Zn3BeTe4 [P-43m, No. 215] | OFR2 | formation energy: -0.47 eV/atom
stishovite (SiO2) [P4_2/mnm, No. 136] | r2SCAN meta-GGA | lowest optical phonon at the zone centre (negative if imaginary): 233.7 cm⁻¹ | mean lattice thermal conductivity at 300 K: 88.36 W/(m K) | lattice thermal conductivity across the c axis at 300 K: 68.95 W/(m K) | lattice thermal conductivity along the c axis at 300 K: 127.2 W/(m K) | mean lattice thermal conductivity at 300 K with a single isotope of each element: 90.42 W/(m K) [observed: thermal conductivity 80 W/(m K) (single crystal, 295 K, time-domain thermoreflectance)]
SnTi2Ba3O9 [P-3m1, No. 164] | DFT (PBEsol) (remark: doubtful) | electron effective mass: 1.36 m_e
FeVSb [F-43m, No. 216] | PET-OMat-S (machine-learned potential) | mean lattice thermal conductivity at 300 K: 19.08 W/(m K) | mean lattice thermal conductivity at 300 K with a single isotope of each element: 19.21 W/(m K) [observed: thermal conductivity 13 W/(m K) (half-Heusler, 298 K)]
LiO [P4_2/mnm, No. 136], uniaxially strained by +1.6% along [100], zero transverse strain | PET-OMat-S (machine-learned potential) (remark: without LO-TO splitting) | highest zone-center phonon: 839 cm-1 [observed: unstrained LiO (P63/mmc): highest zone-centre phonon 790 cm⁻¹ (powder, Raman)]
IrFe4 [I4/m, No. 87], uniaxially strained by +3% along [110], zero transverse strain | r2SCAN meta-GGA | magnetic moment: 2.44 μB/atom
PdRu3Y4 [P4/mmm, No. 123] | r2SCAN meta-GGA | resistivity from phonons at 300 K (in the basal plane): 7.500 μΩ cm | resistivity from phonons at 300 K (along c): 6.890 μΩ cm | electron-phonon coupling constant λ: 0.174 | electrons' mean free path at 300 K: 18.46 nm
ordered Ge0.75Sn0.25O2 [Pmmm, No. 47] | DFT (PBEsol) | shear modulus (Hill average): 114.3 GPa | Young's modulus (Hill average): 291.6 GPa | Poisson's ratio (Hill average): 0.276 | longitudinal speed of sound in a polycrystal: 7.636 km/s | transverse speed of sound in a polycrystal: 4.248 km/s
AlGaMgSeS2Te [P1, No. 1], +1.6% biaxial strain parallel to (001), zero out-of-plane strain | PET-OMat-S+D3(BJ) (machine-learned potential) | energy relative to the unstrained cell: 3.218 meV/atom | mean in-plane stress, positive in tension: 1.270 GPa
PbTiSr2O6 [Fm-3m, No. 225], lattice parameters set to Ba2TiPbO6 values | HISS | calculated band gap: 3.64 eV
ordered MgSe0.5Te0.5 [P3m1, No. 156], under an applied pressure of 1.5 GPa | SCAN | calculated band gap: 2.43 eV
Na2MgSiSe4 [I-42m, No. 121], lattice parameters set to MgAg2SiSe4 values | HSE06 hybrid DFT | calculated band gap: 2.86 eV
Hg6SSeTe4 [P3m1, No. 156] | PET-MAD-S 1.6 (machine-learned potential) | volume: 33.0 Å³/atom
bcc Ta, -1.5% (111) biaxial strain | r2SCAN+SOC | resistivity times mean free path, ρλ (in the basal plane): 4.318 10⁻¹⁶ Ω m² | resistivity times mean free path, ρλ (along c): 4.206 10⁻¹⁶ Ω m² | energy relative to the unstrained cell: 8.156 meV/atom | mean in-plane stress, positive in tension: -4.766 GPa
SnZrHfS6 [R3, No. 146], under an applied pressure of 0.5 GPa | SG4 | calculated band gap: 0.40 eV
wurtzite CdSe, -1% (11-20) biaxial strain | r2SCAN meta-GGA | calculated band gap: 1.09 eV [observed: unstrained CdSe (P63mc): band gap 1.7 eV (bulk)]
Pt4LaBa [F-43m, No. 216], lattice parameters set to CaLaPt4 values | r2SCAN meta-GGA | calculated band gap: 0.00 eV
HfMo3N4 [I4/mmm] | DFT (PBEsol) | formation energy: -0.65 eV/atom
ordered InSe0.75S0.25 [Cm, No. 8] | rVV10 (remark: without LO-TO splitting) | highest zone-center phonon: 256 cm-1
Lu2NO [R-3m, No. 166] | MACE-MPA-0 (machine-learned potential) | formation energy: -2.51 eV/atom
Al5As4Sb [R3m] | r2SCAN meta-GGA | electron effective mass: 0.33 m_e
Cu3Mo [P4/mmm, No. 123], lattice parameters set to TaCu3 values | DFT (PBEsol) | density of states within about 0.2 eV of the Fermi level: 0.648 states/eV per atom | mean Fermi velocity: 4.499 10⁵ m/s | Drude plasma energy (mean over directions): 6.181 eV | Drude plasma energy (in the basal plane): 6.839 eV | Drude plasma energy (along c): 4.589 eV | resistivity times mean free path, ρλ (mean over directions): 7.646 10⁻¹⁶ Ω m²
GaTi5 [Cmmm, No. 65], +2% [001] uniaxial strain | HISS | density of states within about 0.2 eV of the Fermi level: 0.875 states/eV per atom
SnO [Pmn2_1, No. 31], applied [100]–[001] shear of +1.2% | HSE06 hybrid DFT | calculated band gap: 2.08 eV [observed: unstrained SnO (P4/nmm): band gap 0.7 eV]